Computed values

AgZn2AlS4 (I-42m); HSE06; calculated smallest valence-to-conduction band separation at the same k-point: 3.10 eV
α-quartz silicon(IV) oxide (P3221, trigonal); HSE06; calculated smallest valence-to-conduction band separation at the same k-point: 8.15 eV [experiment: SiO2 (P42/mnm): optical gap = 8.75 eV (single crystal, 290 K, optical absorption threshold)]
CsPaO3 (Pm-3m, cubic); HSE06; calculated smallest valence-to-conduction band separation at the same k-point: 4.93 eV
ordered Sr0.5Ca0.5AlSiN3 (P1, triclinic); HSE06; calculated smallest valence-to-conduction band separation at the same k-point: 4.63 eV
ordered PbHf0.5Zr0.5O3 (Cm, monoclinic); HSE06; calculated smallest valence-to-conduction band separation at the same k-point: 3.69 eV
KYGeS4 (P21); HSE06; calculated smallest valence-to-conduction band separation at the same k-point: 3.56 eV; calculated band gap with SOC: 3.55 eV; ρ: 3.00 g cm⁻³; energy relative to the most stable decomposition products: -14 meV per atom [experiment: band gap = 3.15 eV]
NaMgAs (P4/nmm, tetragonal); HSE06; calculated smallest valence-to-conduction band separation at the same k-point: 1.78 eV
beta-gallium monosulfide; HSE06; calculated smallest valence-to-conduction band separation at the same k-point: 2.56 eV [experiment: smallest direct gap = 2.92 eV (modulated reflectance at room temperature)]
CaBe2N2 (I4/mcm, tetragonal); HSE06; calculated smallest valence-to-conduction band separation at the same k-point: 3.86 eV
Ba3Zr2O7 (I4/mmm, tetragonal); r2SCAN+rVV10; calculated smallest valence-to-conduction band separation at the same k-point: 3.83 eV
Hg2PbSiP4 (I-4, tetragonal); HSE06; calculated smallest valence-to-conduction band separation at the same k-point: 0.60 eV; ρ: 6.63 g cm⁻³; energy relative to the most stable decomposition products: 110 meV per atom
Ge2SiAs3 (C2/m, monoclinic); HSE06; calculated smallest valence-to-conduction band separation at the same k-point: 1.45 eV